Computed values

1. Ta2Ru4CdGe (space group I41/amd): r2SCAN+rVV10 density 13.19 g/cm³, cohesive energy 6.50 eV/atom, states at Fermi level 0.049 per eV per atom
2. Mo7Si (space group Pm-3): DFT (r2SCAN) density 9.50 g/cm³, energy above competing phases 116 meV/atom, cohesive energy 5.56 eV/atom, states at Fermi level 0.76 per eV per atom
3. ScWO4 (space group Cmmm, no. 65): r2SCAN+U volume 11.7 Å³ per atom
4. Hf2SnO6 (space group Pbcn, no. 60): hybrid DFT (HSE06) formation energy -2.96 eV per atom
5. ScRh2In (space group Fm-3m, no. 225), spin-orbit: if heavy: DFT (r2SCAN) resistivity at 300 K of a square wire 8 nm wide in r2SCAN, with any correction for spin-orbit coupling 59.8 μΩ cm
6. tetragonal BaMoO4: DFT (r2SCAN) theoretical band gap 4.51 eV [lab value: optical gap = 4.3 eV (scheelite, powder, solid-state synthesis at 900 C, crystallite size 154 nm, UV-Vis absorption)]
7. (NO)(B2F7) (space group P1, no. 1): r2SCAN+rVV10 bulk modulus 17 GPa
8. tetragonal PbVO3: r2SCANh largest atomic moment 0.71 μB, magnetisation 0.00 T, lead of parallel spins over the best other order -17 meV per magnetic atom
9. MgPd5Te2 (space group I4/mmm): DFT (PBEsol) volume 19.1 Å³ per atom
10. NiV2O6 (space group C2/c, no. 15): r2SCAN+U (remark: without scattering by spins) lattice thermal conductivity along a at 300 K by the Boltzmann equation in r2SCAN+U 2.85 W/(m K), lattice thermal conductivity along b at 300 K by the Boltzmann equation in r2SCAN+U 3.06 W/(m K), lattice thermal conductivity along c at 300 K by the Boltzmann equation in r2SCAN+U 4.55 W/(m K), lattice thermal conductivity in its best direction at 300 K by the Boltzmann equation in r2SCAN+U 4.56 W/(m K), mean lattice thermal conductivity with one isotope of each element at 300 K by the Boltzmann equation in r2SCAN+U 3.38 W/(m K)
11. Hf3TiNi4Ge4 (space group Pm): Meep, on r2SCAN wire-grid extinction ratio at 365 nm 27.8 dB, wire-grid transmittance at 365 nm 65 %
12. KF (space group P63/mmc), temperature: 300: DFT (r2SCAN) lattice thermal conductivity along c at 300 K by the Boltzmann equation in r2SCAN 4.20 W/(m K) [lab value: KF (Fm-3m): thermal conductivity = 7.1 W/(m K) (295 K, experimental value quoted from Sirdeshmukh's Alkali Halides handbook)]
13. LiLa2O2(AsO4) (space group P-1, no. 2): DFT (r2SCAN) bulk modulus 103 GPa
14. Sr2NbO4 (space group I4/mmm, no. 139), (001) face: DFT (PBEsol) surface energy 0.80 J/m²
15. KSnSb (space group P63mc): r2SCAN+rVV10 volume 35.9 Å³ per atom [lab value: volume = 35.89 Å³/atom (diffraction)]
16. ZnSnP2 (space group Pna21), (120) surface: DFT (r2SCAN) surface energy 0.73 J/m²
17. YMgB4 (space group Cmmm), (221) surface: DFT (r2SCAN) work function 3.64 eV
18. Lu3HfPt4Sn4 (space group P-43m, no. 215): DFT (r2SCAN) density 11.94 g/cm³, energy above competing phases 13 meV/atom, cohesive energy 5.70 eV/atom, states at Fermi level 0.66 per eV per atom
19. Zr4CN3 (space group Pm-3m, no. 221), spin-orbit: if heavy: DFT (r2SCAN) resistivity at 300 K of a square wire 8 nm wide in r2SCAN, with any correction for spin-orbit coupling 24.3 μΩ cm
20. CdSnP2 chalcopyrite: r2SCAN+rVV10 shear modulus 31 GPa, Young's modulus 81 GPa
21. antiperovskite Li3SeF: hybrid DFT (HSE06) volume 12.4 Å³ per atom
22. KZnCrO4F (space group Pna21, no. 33): DFT (r2SCAN) volume 15.3 Å³ per atom
23. La2FeRhO6 (space group P21/c): r2SCAN+U formation energy -2.67 eV per atom
24. ordered CsSn0.5Ge0.5 (space group I-4c2, no. 120), temperature: 300: DFT (r2SCAN) lattice thermal conductivity in its best direction at 300 K by the Boltzmann equation in r2SCAN 0.21 W/(m K), mean lattice thermal conductivity with one isotope of each element at 300 K by the Boltzmann equation in r2SCAN 0.20 W/(m K), share of the heat-carrying phonons' scattering that is by four-phonon collisions at 300 K by the Boltzmann equation in r2SCAN 16.4 %, free path beyond which half of the heat is carried at 300 K by the Boltzmann equation in r2SCAN 9.6 nm, lattice thermal conductivity along a at 300 K by the Boltzmann equation in r2SCAN 0.21 W/(m K), lattice thermal conductivity along b at 300 K by the Boltzmann equation in r2SCAN 0.21 W/(m K)
25. Be8Al2SiO11(BO3)F (space group R3m, no. 160): DFT (r2SCAN) formation energy -2.88 eV per atom
26. HgCdS2 (space group I-42d), temperature: 300: r2SCAN+rVV10 lattice thermal conductivity in its best direction at 300 K by the Boltzmann equation in r2SCAN 0.72 W/(m K), mean lattice thermal conductivity with one isotope of each element at 300 K by the Boltzmann equation in r2SCAN 0.68 W/(m K), share of the heat-carrying phonons' scattering that is by four-phonon collisions in r2SCAN with dispersion forces at 300 K 38 %, free path beyond which half of the heat is carried at 300 K by the Boltzmann equation in r2SCAN 5.3 nm, lattice thermal conductivity along a at 300 K by the Boltzmann equation in r2SCAN 0.66 W/(m K), lattice thermal conductivity along b at 300 K by the Boltzmann equation in r2SCAN 0.66 W/(m K)
27. zinc-blende AlP: G0W0 from r2SCAN theoretical least direct gap by G0W0 with spin-orbit coupling 4.50 eV, theoretical excess of the least direct gap over the band gap by G0W0 with spin-orbit coupling 1.86 eV
28. Ni4Pt (space group I4/m), (121) surface: DFT (r2SCAN) surface energy 1.94 J/m²
29. Na6Cu3Ti2SnO12 (space group C2/m): r2SCAN+U (remark: without LO-TO splitting) highest zone-center phonon frequency 625 cm⁻¹
30. Ge3SbO8 (space group Immm): r2SCAN, from the Fermi surface mean plasma frequency 2.99 eV
31. Ca3La7Ce3N13 (space group Cm, no. 8): DFT (r2SCAN) lattice thermal conductivity in its best direction at 300 K by the Boltzmann equation in r2SCAN 2.59 W/(m K)
32. NiAs-type MgTe: DFT (PBEsol) volume 25.8 Å³ per atom [lab value: MgTe (P63mc): volume = 33.00 Å³/atom (diffraction)]